Computed values

According to OFR2, LuZr3N4 (Pm-3m, no. 221) has an enthalpy of formation of -2.01 eV per atom.

At the HSE06 level, ordered Zn0.2Cd0.8S0.4Se0.6 (R3m, no. 160) (biaxial ε∥ = -2%, (0001) plane) shows an out-of-plane strain ε⊥ for the (0001) orientation of 1.566 %.

According to TPSSh, KInS2 (R3m) (on the lattice of TlInS2) has a computed smallest valence-to-conduction band gap at the same k-point of 2.887 eV.

At the PBEsol+DMFT level, NiCuSn4 (P4/mmm, no. 123) shows a computed energy band gap of 0.00 eV.

At the LDA level, CaZn3Te4 (P-4m2) shows a direction-averaged hole mass mh (harmonic mean) of 0.693 m_0.

At the r2SCAN level, ordered ZnSe0.25Te0.75 (R3m, no. 160) (remark: without LO-TO splitting) shows a maximum zone-center phonon frequency (no LO-TO splitting) of 219 1/cm.

At the r2SCAN+D3(BJ) level, NbMo3S8 (R3m, no. 160) shows a theoretical density of 4.908 g/cm^3, an avg. NN distance rNN of 2.408 Å, a lattice constant a of 6.451 Å, a length of lattice vector c of 17.95 Å, an avg. distance from Mo to its 6 NNs of 2.406 Å and an avg. distance from Nb to its 6 NNs of 2.440 Å.

At the r2SCAN level, cubic perovskite strontium ferrate(IV) (Pm-3m, no. 221) shows a lattice constant a of 3.827 Å, a theoretical density of 5.674 g/cm^3 and an avg. NN distance rNN of 2.072 Å. When it is measured, a = 3.869 Å (perovskite, cubic or pseudocubic cell) and the density is 5.488 g/cm³ (perovskite, from unit-cell volume).

According to PET-OMAD-S (machine-learned potential), HfZr3Al4 (Cm) has a softest optical mode frequency at q = 0 (negative if unstable) of 32.26 1/cm.

According to PET-OMat-S+D3(BJ) (machine-learned potential), ordered Mg0.5Cd0.5S (R3m, no. 160) (uniaxially strained by +0.5% along [0001]) has a lattice thermal conductivity at 300 K, averaged over x, y and z of 11.11 W/(m·K), a κL (⊥ c, 300 K) of 12.44 W/(m·K), a lattice thermal conductivity parallel to c (300 K) of 8.447 W/(m·K) and a κl,avg (300 K, no isotope scattering) of 11.49 W/(m·K).

According to LDA, Ni2Ge (P63/mmc) (-1% biaxial strain in the (0001) plane) has a computed energy band gap of 0.00 eV.

According to optB88-vdW, Nb2RhSi2 (P4/mbm, no. 127) has an atomic volume of 15.3 Å³ per atom.

According to PBEsol, Sn2Pt2S7Te (Cm) (+5.4% shear strain between [001] and [010]) has a softest optical mode frequency at q = 0 (negative if unstable) of 65.49 1/cm.

According to PET-MAD-S 1.6 (machine-learned potential), RbK3Po2 (P-4m2) has a polycrystalline transverse sound velocity of 1.380 km/s and an elastic-constant Debye temperature TD of 124.3 K.

According to r2SCAN+rVV10+SOC, Mg2AuGaS4 (I-42m, no. 121) has a computed smallest valence-to-conduction band gap at the same k-point of 1.909 eV.

At the optB88-vdW level, VMo2 (I4/mmm) shows a D(E) averaged from about 0.2 eV below to about 0.2 eV above EF of 0.571 states/eV per atom and a mean Fermi velocity ⟨vF⟩ of 6.511 10⁵ m/s.

At the BLYP level, NbNi4Ga (C2/m) (+2% biaxial strain in the (010) plane) shows a D(E) averaged from about 0.2 eV below to about 0.2 eV above EF of 0.768 states/eV per atom.

At the LDA level, Y3IrZn2Al3 (P-62m) (remark: doubtful: it includes the strain energy of another functional's geometry) shows an enthalpy of formation of -0.64 eV per atom.

According to r2SCANh, Cs2Na3LiBiAs (Pm) has a computed smallest valence-to-conduction band gap at the same k-point of 0.877 eV.

At the HSE06 level, Sc2HfN (Immm, no. 71) shows a softest optical mode frequency at q = 0 (negative if unstable) of 154.8 1/cm.

According to optB86b-vdW, PdSe2 (Pbca) has an atomic volume of 20.1 Å³ per atom. Experimentally, PdSe2 (Pbca) has a volume of 21.20 Å³/atom (diffraction).

At the r2SCAN level, ordered KNa0.5Li0.5S (P-4m2, no. 115) shows an effective mass of electrons of 0.34 m_0.

At the r2SCAN level, ordered Ba0.5Sr1.5MgSb0.5As1.5 (Cm, no. 8) (remark: doubtful) shows an effective mass of electrons of 0.20 m_0.

At the mBEEF level, W5Mo4 (I4/mmm, no. 139) (biaxial ε∥ = -3%, (100) plane) shows a D(E) averaged from about 0.2 eV below to about 0.2 eV above EF of 0.511 states/eV per atom.